compound  space group  system  theory  remark  result  lab value
ordered In₀.₅Ga₀.₅N  P3m1  +2.4% uniaxial deformation along [0001], cell otherwise fixed  PET-OMAD-S+D3(BJ) (machine-learned potential)  without LO-TO splitting  highest-frequency Γ mode without LO–TO splitting 629 cm-1  -
AgSn  P63/mmc  -  r²SCAN  -  density of states N(E) averaged over approximately EF ± 0.2 eV 0.358 states/eV per atom  -
ordered In₀.₇₅Al₀.₂₅As  Cm  biaxial ε∥ = -1.5%, (001) plane  GGA-PBEsol  -  longest center-to-vertex distance in the In coordination polyhedron 2.651 Å; relative change in the (001) interplanar spacing 1.394 %  -
Hf₃Fe₆Sn₂C (hafnium iron tin carbide)  P3̄m1  -  PET-OMat-S (machine-learned potential)  -  formation energy 0.16 eV per atom  -
CaIrO3  Cmcm  at 4 GPa  optB88-vdW  doubtful  net magnetic moment μ 0.07 μB per atom  CaIrO3 (Cmcm) at ambient pressure: saturation moment per atom 0.008 μB (polycrystal, 5 K, SQUID magnetometry)
TiWO₅ (titanium tungsten oxide)  I4mm  -  CHGNet 0.3.0 (machine-learned potential)  -  lowest zone-center optical phonon frequency (negative if imaginary) -78.47 cm-1  -
HfSSe  P2/m  +3% (100) biaxial strain, out-of-plane dimension fixed  MACE-MPA-0+D3(BJ) (machine-learned potential)  -  E_strained − E_unstrained 18.21 meV per atom; average in-plane stress (tensile positive) 3.956 GPa  -
Ba₂SnTiO₆ (barium tin titanium oxide)  P4/mmm  +3% shear, axes [100] and [001]  GGA-PBE  -  average nearest-neighbor distance ⟨dNN⟩ 2.192 Å; shortest O–neighbor distance in the first coordination shell 1.995 Å; longest center-to-vertex distance in the O coordination polyhedron 2.109 Å  -